[hybrid DFT (HSE06)] Au2Ag3 [I4/mmm, #139], under 3 GPa pressure (remark: without LO-TO splitting): highest zone-center phonon = 151 cm-1
[DFT (LDA)] zinc-blende mercury(II) selenide (remark: without LO-TO splitting): highest zone-center phonon = 137 cm-1 [observed: highest zone-centre phonon 133 cm⁻¹ (90 K, Raman scattering)]
[PET-OMAD-S (machine-learned potential)] BeZnCd4Te6 [Cm, #8] (remark: without LO-TO splitting): highest zone-center phonon = 422 cm-1
[DFT-PBEsol] Mn3Si (trimanganese silicide) [Pm-3m, #221] (remark: without LO-TO splitting): highest zone-center phonon = 376 cm-1
[DFT-PBEsol] Ta2W4Mo [R-3m, #166], uniaxial strain ε = +1.6% along [0001] (remark: without LO-TO splitting): highest zone-center phonon = 238 cm-1
[hybrid DFT (HSE06)] CsCuF5 [Immm] (remark: without LO-TO splitting): highest zone-center phonon = 677 cm-1
[hybrid DFT (HSE06)] ordered ZrSiTe0.5Se0.5 [P4mm, #99], under biaxial strain of +1% in the (110) plane (remark: without LO-TO splitting): highest zone-center phonon = 347 cm-1
[DFT (r2SCAN)] BaThF6 [Fm-3m] (remark: without LO-TO splitting): highest zone-center phonon = 548 cm-1
[DFT-PBEsol] InNbO4 (indium orthoniobate) [Cmcm, #63] (remark: without LO-TO splitting): highest zone-center phonon = 895 cm-1 [observed: InNbO4 (P2/c): highest zone-centre phonon 817 cm⁻¹ (powder, Raman spectroscopy)]
[DFT-PBEsol] Ca2H3Br [P-3m1] (remark: without LO-TO splitting): highest zone-center phonon = 1062 cm-1
[DFT (r2SCAN)] In6P2AsSb3 [P3m1, #156] (remark: without LO-TO splitting): highest zone-center phonon = 309 cm-1
[DFT-PBEsol] NaBi2TaO6 [R3, #146], under biaxial strain of -1.5% in the (10-10) plane (remark: without LO-TO splitting): highest zone-center phonon = 715 cm-1
[rev-vdW-DF2] CuCd2AlS4 [I-4, #82] (remark: without LO-TO splitting): highest zone-center phonon = 425 cm-1
[CHGNet 0.3.0+D3(BJ) (machine-learned potential)] ordered WS1.25Se0.75 [P3m1, #156], under 1 GPa pressure (remark: without LO-TO splitting): highest zone-center phonon = 435 cm-1
[PET-OMat-S (machine-learned potential)] MgTl2SiSe4 [I-42m] (remark: without LO-TO splitting): highest zone-center phonon = 398 cm-1
[rigid-ion Morse (force field)] CaZnO2 [Cmcm, #63] (remark: without LO-TO splitting): highest zone-center phonon = 763 cm-1
[HSE06+D3(BJ)] ZrTiTe4 [P2/m], -1% uniaxial strain along [001] (remark: without LO-TO splitting): highest zone-center phonon = 286 cm-1
[DFT-PBEsol] Rb3TaSe2Po2 [Fmm2, #42] (remark: without LO-TO splitting): highest zone-center phonon = 280 cm-1
[hybrid DFT (HSE06)] In2Si2O7 [Fd-3m] (remark: without LO-TO splitting): highest zone-center phonon = 854 cm-1 [observed: In2Si2O7 (C2/m): highest zone-centre phonon 1175 cm⁻¹ (infrared spectroscopy)]
[SevenNet-0 (machine-learned potential)] Ca2IrNiO6 [I4/m, #87] (remark: without LO-TO splitting): highest zone-center phonon = 702 cm-1
[hybrid DFT (HSE06)] NiAu4Li [P4/mmm, #123] (remark: without LO-TO splitting): highest zone-center phonon = 371 cm-1
[DFT-PBEsol] LiC2HO2 [P-1], +3% uniaxial strain along [100], other dimensions held (remark: without LO-TO splitting): highest zone-center phonon = 3084 cm-1
[DFT (r2SCAN)] CaZrGeO5 [C2/c, #15], under biaxial strain of -0.8% in the (001) plane (remark: without LO-TO splitting): highest zone-center phonon = 862 cm-1
[DFT-PBEsol] Nb7Mo [I4/mmm, #139] (remark: without LO-TO splitting): highest zone-center phonon = 233 cm-1
[PET-MAD-S 1.6 (machine-learned potential)] MgCd3Zn2S6 [P3m1, #156] (remark: without LO-TO splitting): highest zone-center phonon = 397 cm-1
[DFT-PBEsol] Ti3Mo2 [R-3m, #166] (remark: without LO-TO splitting): highest zone-center phonon = 252 cm-1
[DFT-PBEsol] Heusler MgNi2In [Fm-3m] (remark: without LO-TO splitting): highest zone-center phonon = 287 cm-1
[hybrid DFT (HSE06)] MnSbO2I [P21/m, #11], in the CdSbO2I lattice (remark: without LO-TO splitting): highest zone-center phonon = 548 cm-1
[DFT (r2SCAN)] WPtCu [P4/nmm, #129], under biaxial strain of -1% in the (110) plane (remark: without LO-TO splitting): highest zone-center phonon = 239 cm-1
[hybrid DFT (HSE06)] InGa6P5As2 [R3m, #160], uniaxial strain ε = -0.75% along [11-20] (remark: without LO-TO splitting): highest zone-center phonon = 387 cm-1
[DFT (LDA)] D022 TaPd3 [I4/mmm, #139], uniaxial strain ε = +3.6% along [100] (remark: without LO-TO splitting): highest zone-center phonon = 220 cm-1
[hybrid DFT (HSE06)] HfTiZnIn [P4mm], +1.2% biaxial strain in the (001) plane (remark: without LO-TO splitting): highest zone-center phonon = 219 cm-1